Simulation summary

perovskite calcium titanium oxide in Pnma by r2SCAN meta-GGA -> depth of the self-trapped hole's level 1.36 eV, hole self-trapping energy 0.472 eV
Mg6Al7 in R-3m, (10-17) surface by r2SCAN meta-GGA -> work function 3.82 eV
wurtzite indium(III) phosphide in P63mc by r2SCAN+rVV10 -> bulk modulus 70 GPa [measured: InP (F-43m): bulk modulus = 71 GPa (from measured elastic constants)]
Ag8Se in I4/mmm by r2SCAN meta-GGA -> shear modulus 23 GPa, Young's modulus 65 GPa
FeRu in Pmma, non-spin-polarized by r2SCAN meta-GGA -> volume 11.8 Å³/atom
Sc2Zn3Ge in Pmc21 by r2SCAN meta-GGA -> density 5.76 g/cm³, energy above competing phases 29 meV/atom, cohesive energy 3.27 eV/atom, states at Fermi level 0.17 per eV per atom
ZrCo2Si2 in I4/mmm by r2SCAN meta-GGA -> formation energy -0.74 eV/atom
CuV(PO4)2 in P21/m, (010) surface by r2SCAN+U -> surface energy 0.34 J/m2
HgTl2Sb in P4/mmm by r2SCAN+rVV10 -> shear modulus 10 GPa, Young's modulus 27.9 GPa
Cr5N6 in P63/mcm, H interstitial (H_i) by r2SCAN meta-GGA -> binding energy of one added H atom -0.30 eV, volume that one added H atom takes up 4.1 Å³, change of the cell's net moment with one H atom added 1 μB
Ni2Co3O8 in C2/m, neutral missing O atom (v_O) by r2SCAN meta-GGA -> change of the net moment by a vacancy 2.31 μB
BaZnGa in Imm2 by r2SCAN+rVV10 -> formation energy -0.38 eV/atom